First-principles data

Q: What does DFT (PBEsol) give for orthorhombic H4Hg2N2BrCl [Pmm2, no. 25] ((001) in-plane biaxial strain of +1.2%)?
A: The mean electron effective mass is 0.55 m_e.

Q: What does DFT (r2SCAN) give for tetragonal Y2Hg2In [P4/mbm, no. 127] ((100) in-plane biaxial strain of -3%)?
A: The volume is 24.8 Å³/atom.

Task: estimate the DFT (PBEsol) result for NiSiP2 [Ima2].
Answer: formation energy -0.26 eV/atom

Task: estimate the hybrid DFT (HSE06) result for monoclinic CrIr2 [Cm, no. 8].
Answer: density of states within about 0.2 eV of the Fermi level 0.552 states/eV per atom

Q: What does rev-vdW-DF2 give for hexagonal MoNbS4 [P-6m2, no. 187]?
A: The volume is 18.5 Å³/atom.

Q: What does rVV10 give for rhombohedral CO2 [R-3c, no. 167] (at p = 1 GPa)?
A: The onset of strong absorption (10 per μm) is 7.395 eV, the reflectance at 589 nm is 6.067 %, the refractive index at 589 nm is 1.654, the extinction coefficient at 589 nm is 0.000, the refractive index at 193 nm is 2.065 and the extinction coefficient at 193 nm is 0.000.
Experimentally, CO2 (cubic) at ambient pressure has a refractive index of 1.4 (at 589 nm, solid CO2).

Q: What does DFT (r2SCAN) give for orthorhombic Cr3C2 [Cmcm, no. 63] ((001) in-plane biaxial strain of +2%)?
A: The density of states within about 0.2 eV of the Fermi level is 0.704 states/eV per atom, the energy relative to the unstrained cell is 12.12 meV/atom and the mean in-plane stress, positive in tension is 10.82 GPa.

Q: What does LAK give for orthorhombic Pb2TiSnO6 [Pmm2, no. 25]?
A: The theoretical smallest direct gap is 3.079 eV.

Q: What does DFT (PBEsol) give for tetragonal Sc3CoMn2 [P4/mmm, no. 123]?
A: The density of states within about 0.2 eV of the Fermi level is 1.135 states/eV per atom, the spin polarisation near the Fermi level is -57.69 %, the largest spin moment on one atom is 2.330 μB, the magnetocrystalline anisotropy (positive for an easy axis) is 0.045 meV/atom, the magnetocrystalline anisotropy per volume (positive for an easy axis) is 0.460 MJ/m³ and the orbital moment of the most magnetic element is 0.021 μB.

Task: estimate the PET-OMat-S (machine-learned potential) result for cubic Ba2UCuO6 [Fm-3m, no. 225].
Answer: volume 15.1 Å³/atom

Q: What does SCAN give for V2Mn3Co [R-3m] (remark: doubtful: it includes the strain energy of another functional's geometry)?
A: The formation energy is 0.06 eV/atom.

Q: What does vdW-DF-cx give for trigonal HfNbPtS6 [P3m1, no. 156] ((0001) in-plane biaxial strain of -4.5%)?
A: The density of states within about 0.2 eV of the Fermi level is 0.257 states/eV per atom.

Task: estimate the DFT (LDA) result for triclinic C20H8Cl2Mn2O8S2 [P-1, no. 2].
Answer: volume 12.0 Å³/atom
Measurements on it find a volume of 13.38 Å³/atom (133 K, diffraction).

Task: estimate the DFT (LDA) result for hexagonal Y8Ni [P-62m, no. 189].
Answer: density of states within about 0.2 eV of the Fermi level 1.279 states/eV per atom

Task: estimate the DFT (PBEsol) result for rhombohedral NaNCO [R3m, no. 160] ((0001) in-plane biaxial strain of -2.4%).
Answer: hole mass (harmonic mean over directions) 2.319 m_e, energy relative to the unstrained cell 2.629 meV/atom and mean in-plane stress, positive in tension -1.037 GPa

Task: estimate the hybrid DFT (HSE06) result for cubic WS3 [Pm-3m, no. 221] (+1% [111] uniaxial strain).
Answer: theoretical band gap 0.00 eV